DFT results

With PBEsol, we obtain for Ca3TeO6 (R-3) (remark: without LO-TO splitting) a highest phonon wavenumber at q = 0 (without LO–TO splitting) of 717 cm-1.
Calculations on ordered Si0.5Ge0.5 (P-6m2) ((10-10) biaxial strain, ε = -1.5%) with PET-MAD-S 1.6 (machine-learned potential) (remark: without LO-TO splitting) yield a highest phonon wavenumber at q = 0 (without LO–TO splitting) of 482 cm-1. Experimentally, Si0.5Ge0.5 (diamond-type random alloy, Fd-3m) has a highest zone-centre phonon of 490 cm⁻¹ (film, 300 K, Raman scattering).
Calculations on MgPb2SnS4 (C2/m) with PET-OMat-S (machine-learned potential) (remark: without LO-TO splitting) yield a highest phonon wavenumber at q = 0 (without LO–TO splitting) of 242 cm-1.
Calculations on Pt2NiAgAl8 (P2/m) with MACE-MPA-0 (machine-learned potential) (remark: without LO-TO splitting) yield a highest phonon wavenumber at q = 0 (without LO–TO splitting) of 349 cm-1.
Calculations on H8Fe3P2O12 (P21/c) with PBEsol (remark: without LO-TO splitting) yield a highest phonon wavenumber at q = 0 (without LO–TO splitting) of 3095 cm-1.
Calculations on Ti3VSi2N2 (P-3m1) with PET-OMat-S (machine-learned potential) (remark: without LO-TO splitting) yield a highest phonon wavenumber at q = 0 (without LO–TO splitting) of 578 cm-1.
With MACE-MPA-0 (machine-learned potential), we obtain for Co5Au (Cmmm) (remark: without LO-TO splitting) a highest phonon wavenumber at q = 0 (without LO–TO splitting) of 216 cm-1.
With PBEsol, we obtain for CaReSb2 (P4/nmm) (remark: without LO-TO splitting) a highest phonon wavenumber at q = 0 (without LO–TO splitting) of 213 cm-1.
Calculations on MnCr2SnSe6 (R3) with MACE-MPA-0 (machine-learned potential) (remark: without LO-TO splitting) yield a highest phonon wavenumber at q = 0 (without LO–TO splitting) of 195 cm-1.
With PET-OMat-S (machine-learned potential), we obtain for CrMnCu6 (P4/mmm) (remark: not the ground state; without LO-TO splitting) a highest phonon wavenumber at q = 0 (without LO–TO splitting) of 250 cm-1.
With PET-MAD-S 1.6 (machine-learned potential), we obtain for CsKGa2Pb2 (P4mm) (remark: doubtful: it relaxed to a cell whose proportions differ from the given one's by over 8%; without LO-TO splitting) a highest phonon wavenumber at q = 0 (without LO–TO splitting) of 162 cm-1.
Calculations on Al5Sn2 (C2/m) with PET-OMAD-S (machine-learned potential) (remark: without LO-TO splitting) yield a highest phonon wavenumber at q = 0 (without LO–TO splitting) of 277 cm-1.
Calculations on Ti4C3Pb (R-3m) with PET-OMAD-S (machine-learned potential) (remark: without LO-TO splitting) yield a highest phonon wavenumber at q = 0 (without LO–TO splitting) of 656 cm-1.
Calculations on CrRh2Ni9 (P4/mmm) with PBEsol (remark: without LO-TO splitting) yield a highest phonon wavenumber at q = 0 (without LO–TO splitting) of 286 cm-1.
Calculations on InBi (P4/nmm) (+4.5% biaxial strain in the (100) plane, other dimensions held) with PBEsol (remark: without LO-TO splitting) yield a highest phonon wavenumber at q = 0 (without LO–TO splitting) of 112 cm-1.
Calculations on Fe2Cr3O12 (P2_1/c) (at the lattice parameters of Fe2Se3O12) with PBEsol (remark: without LO-TO splitting) yield a highest phonon wavenumber at q = 0 (without LO–TO splitting) of 988 cm-1.